Calculated properties

Q: What does PBEsol give for NaLaAg<sub>2</sub>Zn<sub>2</sub> (space group Cm)?
A: The volume per atom is 21.3 Å³ per atom.

Task: estimate the r2SCAN+rVV10 result for Bi<sub>2</sub>Te<sub>3</sub> (space group R-3m) (+1% (0001) biaxial strain).
Answer: volume per atom 35.4 Å³ per atom
In the lab, unstrained Bi2Te3 (R-3m) shows a volume of 33.95 Å³/atom (diffraction).

Q: What does PBE+D3(BJ) give for In2SSe2 (space group P-3m1) (-1% biaxial strain in the (0001) plane)?
A: The energy relative to the unstrained structure is 1.824 meV/atom and the mean biaxial stress (tension positive) is -1.107 GPa.

Q: What does MACE-MPA-0 (machine-learned potential) give for In3AlN4 (space group R-3m)?
A: The K<sub>0</sub> is 190 GPa.

Task: estimate the PBEsol result for Li<sub>3</sub>BiTe<sub>3</sub> (space group R3c).
Answer: electron band mass 0.37 m₀

Task: estimate the PBE result for AuCu<sub>3</sub>OS (space group R3m) (keeping the AgCu<sub>3</sub>OS lattice).
Answer: average nearest-neighbor distance 1.997 angstrom and average of the 2 shortest interatomic distances from the Au site 2.299 angstrom

Q: What does PBE0 give for cubic perovskite PbTiO<sub>3</sub> (Pmmm prior to relaxation)?
A: The calculated bandgap is 3.41 eV.

Task: estimate the PET-OMat-S (machine-learned potential) result for WMoO<sub>6</sub> (space group P4mm) (-2.4% (001) biaxial strain).
Answer: energy relative to the unstrained structure 21.09 meV/atom and mean biaxial stress (tension positive) -9.480 GPa

Task: estimate the LAK result for Mg3Zn4O7 (space group R3m) (R3m order with 14% unlike pairs) (remark: doubtful: it includes the strain energy of another functional's geometry).
Answer: formation energy per atom -2.27 eV atom⁻¹

Task: estimate the PET-OMat-S (machine-learned potential) result for ZrTi<sub>3</sub>Si<sub>4</sub> (space group Pm).
Answer: volume per atom 15.7 Å³ per atom

Q: What does HSE06 give for wurtzite CdSe (-0.75% (0001) biaxial strain)?
A: The calculated E<sub>g</sub>^dir is 1.623 eV.
As measured, unstrained CdSe (hexagonal, P63mc) has a band gap of 1.75 eV (293 K).

Q: What does PBE+D3(BJ) give for BiSbSe<sub>3</sub> (space group R3m) (ε_[11-20] = -1%, uniaxial)?
A: The volume per atom is 27.1 Å³ per atom.

Task: estimate the vdW-DF-cx result for ZnO (space group P42/mnm).
Answer: calculated bandgap 0.96 eV
As measured, ZnO (P63mc) has a band gap of 3.4 eV.

Q: What does PBEsol give for WMo<sub>3</sub>N<sub>4</sub> (space group P2/m) (uniaxial [010] strain of +1%, laterally clamped)?
A: The electronic DOS in a window of about ±0.2 eV centered on the Fermi energy is 0.438 states/eV per atom, the energy relative to the unstrained structure is 1.716 meV/atom and the σ<sub>uniaxial</sub> (tensile > 0) is 6.078 GPa.

Task: estimate the MACE-MPA-0 (machine-learned potential) result for rock-salt SnTe ((001) biaxial strain, ε<sub>∥</sub> = +2%, ε<sub>⊥</sub> = 0).
Answer: energy relative to the unstrained structure 8.154 meV/atom and mean biaxial stress (tension positive) 1.909 GPa

Task: estimate the PBE result for Cu2ZnSnSe4 (space group I-42m) (+0.8% uniaxial strain along [100]).
Answer: volume per atom 24.0 Å³ per atom
In the lab, unstrained Cu2ZnSnSe4 (I-42m) shows a volume of 22.93 Å³/atom (diffraction).

Q: What does SevenNet-l3i5+D3(BJ) (machine-learned potential) give for ScAgS<sub>2</sub> (space group R3m)?
A: The formation energy per atom is -1.33 eV atom⁻¹.

Task: estimate the PBE result for Rb<sub>3</sub>K<sub>3</sub>Au<sub>2</sub>O<sub>2</sub> (space group P-4m2) (ε_[110] = +2.4%, uniaxial).
Answer: strain averaged over the two transverse directions -0.619 %

Task: estimate the PBE+U result for Hg2MnAs2O9 (space group I4cm).
Answer: maximum site-projected spin moment 2.820 μB

Task: estimate the TPSS result for an atomically thin sheet of CoIrCl<sub>6</sub> (ε<sub>biax</sub> = +1.5% in plane).
Answer: CBM depth below vacuum 5.41 eV

Q: What does GLLB-SC give for Cd<sub>2</sub>ZnS<sub>2</sub>Se (space group Imm2) ((010) biaxial strain, ε<sub>∥</sub> = -2.4%, ε<sub>⊥</sub> = 0)?
A: The calculated bandgap is 1.99 eV.

Q: What does HSE06 give for an atomically thin sheet of Sn<sub>2</sub>SiGeSe<sub>8</sub>?
A: The calculated E<sub>g</sub>^dir is 0.845 eV.

Q: What does r2SCAN give for HfTiO4 (space group R-3m)?
A: The electron band mass is 1.14 m₀.

Task: estimate the LDA result for MnS (space group P6<sub>3</sub>/mmc) (external pressure of 5 GPa).
Answer: average v<sub>F</sub> 2.720 10⁵ m/s and maximum site-projected spin moment 3.827 μB
As measured, MnS (Fm-3m) at ambient pressure has an ordered moment of 4.54 μB (powder, for Mn, 4.2 K, neutron diffraction).

Q: What does LDA give for wurtzite GaP (space group P6<sub>3</sub>mc)?
A: The volume per atom is 20.1 Å³ per atom.
As measured, GaP (F-43m) has a volume of 20.24 Å³/atom (diffraction).

Q: What does PET-OMat-S (machine-learned potential) give for Hg<sub>2</sub>STe (space group P3m1) (remark: without LO-TO splitting)?
A: The ω<sub>max</sub>(Γ) is 218 1/cm.

Task: estimate the PBEsol result for Ga4N2PAs (space group Pm) (+1.6% biaxial strain in the (010) plane).
Answer: unit-cell parameter a 6.024 angstrom, unit cell dimension b 3.483 angstrom, c-axis lattice parameter 6.244 angstrom, mass density 5.232 g/cm³, average nearest-neighbor distance 2.083 angstrom and minimum first-shell coordination distance d<sub>min</sub> of P 2.261 angstrom

Q: What does HSE06@PBE give for ZrWO<sub>5</sub> (space group I4mm)?
A: The calculated E<sub>g</sub>^dir is 3.183 eV.

Task: estimate the PBEsol result for YFe<sub>2</sub>Si<sub>2</sub> (space group I4/mmm) (+1% (001) biaxial strain).
Answer: electronic DOS in a window of about ±0.2 eV centered on the Fermi energy 0.881 states/eV per atom, energy relative to the unstrained structure 1.930 meV/atom and mean biaxial stress (tension positive) 2.438 GPa

Q: What does PBEsol give for Pr<sub>2</sub>CuO<sub>4</sub> (space group I4/mmm) (ε_[100] = -1%, uniaxial) (remark: doubtful: the cells may be in different spin or electronic states, so their differences needn't come from the stated change)?
A: The electronic DOS in a window of about ±0.2 eV centered on the Fermi energy is 1.769 states/eV per atom.

Q: What does PBEsol give for InNbO<sub>4</sub> (space group Cmmm) (+3.6% (010) biaxial strain)?
A: The energy relative to the unstrained structure is 48.12 meV/atom and the mean biaxial stress (tension positive) is 16.32 GPa.

Q: What does PBE+U give for Na<sub>3</sub>Mn<sub>2</sub>FeO<sub>6</sub> (space group P-1)?
A: The maximum site-projected spin moment is 4.270 μB.